{"compound": "Nb2C", "space_group": "No. 164", "method": "r2SCAN", "mean atomic volume [Å³ per atom]": 14.1}
{"compound": "ScInS2", "space_group": "No. 166", "system": "-1% isotropic strain within the (0001) plane", "method": "MACE-MPA-0+D3(BJ) (machine-learned potential)", "mean atomic volume [Å³ per atom]": 21.4}
{"compound": "MgTi2Pt3", "space_group": "No. 123", "method": "HSE06", "enthalpy of formation [eV per atom]": -0.99}
{"compound": "TaPt2", "space_group": "No. 63", "method": "PET-OMat-S (machine-learned potential)", "remark": "doubtful", "mean atomic volume [Å³ per atom]": 16.4, "experiment": "volume = 15.90 Å³/atom (diffraction)"}
{"compound": "HgZn3OTe3", "space_group": "R3m", "method": "r2SCAN", "lowest optical phonon frequency at Γ (imaginary shown as negative) [cm^-1]": -181.0}
{"compound": "Hf3Co2In3", "space_group": "No. 189", "method": "PBEsol", "lowest optical phonon frequency at Γ (imaginary shown as negative) [cm^-1]": 79.21}
{"compound": "YLuGa2Te6", "space_group": "No. 8", "method": "HSE06+D3(BJ)", "calculated band gap [eV]": 0.95}
{"compound": "Ca2AlBiO6", "space_group": "No. 87", "system": "using the Sr2AlBiO6 cell parameters", "method": "PBEsol", "calculated Eg (direct) [eV]": 0.977}
{"compound": "CrCoPd2", "space_group": "No. 123", "method": "r2SCAN", "calculated band gap [eV]": 0.00}
{"compound": "In2Al3P5", "space_group": "No. 119", "system": "at 2 GPa", "method": "SCAN", "mean atomic volume [Å³ per atom]": 21.8}
{"compound": "BaMg3La2", "space_group": "No. 123", "system": "uniaxially strained by -4.5% along [110]", "method": "AM05", "average DOS within approximately ±0.2 eV of the Fermi level [states/eV per atom]": 0.887, "strain energy [meV/atom]": 9.996, "stress along the uniaxial loading direction (positive for tension) [GPa]": -2.145}
{"compound": "Sn2Pt2S6TeSe", "space_group": "No. 8", "method": "vdW-DF2", "remark": "doubtful: it includes the strain energy of another functional's geometry", "formation energy referenced to the P3m1 phases of SnPtS3Se and SnPtS3Te [meV/atom]": -1.559}
{"compound": "Fr2Na3I2Br3", "space_group": "No. 12", "method": "r2SCAN", "calculated band gap [eV]": 4.16}
{"compound": "GaAlNAs", "space_group": "Cc", "method": "GW (G0W0@HSE06)", "calculated band gap [eV]": 2.29}
{"compound": "NaVCl6", "space_group": "R-3", "method": "PBEsol", "remark": "doubtful", "average ε∞": 5.539, "long-wavelength refractive index n∞ averaged over polarisation directions": 2.353}
{"compound": "beta-KrF2", "space_group": "P42/mnm", "method": "evGW0@r²SCAN", "calculated band gap [eV]": 7.84}
{"compound": "Ba3OS2", "space_group": "P-3m1", "method": "PBEsol", "enthalpy of formation [eV per atom]": -2.24}
{"compound": "cubic MgO2", "method": "PET-MAD-S 1.6 (machine-learned potential)", "mean atomic volume [Å³ per atom]": 9.4}
{"compound": "As2O2Te", "space_group": "No. 139", "method": "HISS", "mean atomic volume [Å³ per atom]": 15.3}
{"compound": "InAl3P2Sb2", "space_group": "No. 115", "method": "HSE06", "remark": "without LO-TO splitting", "maximum zone-center phonon frequency (no LO-TO splitting) [cm^-1]": 396}
{"compound": "Ba2MgCd3Ge4", "space_group": "C222", "system": "+1% biaxial strain in the (001) plane", "method": "PET-OMAD-S (machine-learned potential)", "lowest optical phonon frequency at Γ (imaginary shown as negative) [cm^-1]": 28.41}
{"compound": "CdHg3S2Te2", "space_group": "No. 160", "method": "r²SCAN+rVV10", "calculated band gap [eV]": 0.00}
{"compound": "zincblende GaAs", "space_group": "No. 216", "method": "HSE06", "remark": "doubtful: it includes the strain energy of another functional's geometry", "enthalpy of formation [eV per atom]": -0.46, "experiment": "formation enthalpy = -74 kJ/mol, or -0.383 eV/atom (zincblende)"}
{"compound": "CuGaSSe", "space_group": "No. 24", "system": "using the CuInSSe cell parameters", "method": "HSE06", "calculated Eg (direct) [eV]": 1.219, "experiment": "unstrained CuGaSSe (I-42d): optical gap = 1.92 eV (absorption)"}